Computed values

r²SCAN predicts that gallium nitride (GaN) has a volume per atom of 12 A^3/atom. In the lab, it shows a volume of 11.52 Å³/atom (diffraction).
rSCAN predicts that PtNi2IrGe2Si2 (space group Pm, no. 6) has a volume per atom of 14 A^3/atom.
revPBE predicts that Mg2PdZn (space group P4/mmm) (+0.5% uniaxial strain along [001]) has a volume per atom of 17 A^3/atom.
DFT-LDA predicts that PbBe2Ge2 (space group P4/nmm, no. 129) has a volume per atom of 16 A^3/atom.
PET-OMat-S (machine-learned potential) predicts that PdFe2 (space group Immm, no. 71) (remark: doubtful: it relaxed to a cell whose proportions differ from the given one's by over 8%) has a volume per atom of 13 A^3/atom.
PBE+D3(BJ) predicts that BiSbSe2Te (space group R3m) has a volume per atom of 29 A^3/atom.
r2SCAN+D3(BJ) gives ordered Ga0.75Al0.25Sb (space group R3m, no. 160) (+2% uniaxial deformation along [0001]) a volume per atom of 29 A^3/atom.
GGA-PBE gives ordered CdSnS1.5Te0.5 (space group Pmmm, no. 47) (under an applied pressure of 4 GPa) a volume per atom of 23 A^3/atom.
rev-vdW-DF2 gives CoPt2NiSi2 (space group R3m, no. 160) a volume per atom of 14 A^3/atom.
GGA-PBEsol predicts that Ni3Cu3Al2 (space group P-4m2, no. 115) ((110)-plane biaxial strain: -1.5%) has a volume per atom of 11 A^3/atom.
DFT-LDA gives magnesium tin nitride (MgSnN2) (space group P3m1, no. 156) (under an applied pressure of 5 GPa) a volume per atom of 13 A^3/atom.
GGA-PBE predicts that rhodium germanide (RhGe) (space group Pm-3m, no. 221) has a volume per atom of 15 A^3/atom. Measurements on RhGe (Pnma) find a volume of 15.01 Å³/atom (diffraction).
GFN1-xTB (tight binding) gives ordered W0.5Mo0.5SSe (space group Pm, no. 6) ((001)-plane biaxial strain: +1%) a volume per atom of 19 A^3/atom.
GGA-PBEsol predicts that ordered Hf1.5Zr0.5N (space group Amm2, no. 38) (+1.2% uniaxial deformation along [001]) has a volume per atom of 15 A^3/atom.
GGA-PBEsol predicts that B2 MgPd has a volume per atom of 16 A^3/atom. Experiment gives it a volume of 15.19 Å³/atom (diffraction).
SevenNet-l3i5 (machine-learned potential) predicts that ordered In0.5Ga0.5Sb (space group P3m1, no. 156) has a volume per atom of 33 A^3/atom.